DFT results

Compound & Space group & Theory & Volume per atom [Å^3/atom] & experiment \\
\hline
RbCaF3 & Pm-3m & r2SCAN+rVV10 & 17.3 & volume = 17.56 Å³/atom (diffraction) \\
CaHgSn & P63/mmc & r2SCAN+rVV10 & 26.7 & - \\
Rb3Mn2As2Cl & I4mm & r2SCAN+rVV10 & 30.0 & - \\
Pr$_{2}$FeIrO$_{6}$ & P2$_{1}$/c & DFT-r2SCAN & 12.3 & - \\
CeMo$_{3}$Ru$_{3}$B$_{5}$ & P-6 & DFT-r2SCAN & 12.2 & - \\
LuNiSn & Pnma & DFT-r2SCAN & 19.2 & - \\
TbCo2Si2 & I4/mmm & DFT-PBE & 14.8 & volume = 14.82 Å³/atom (diffraction) \\
SrMn$_{2}$Si$_{2}$ & I4/mmm & DFT-r2SCAN & 19.0 & - \\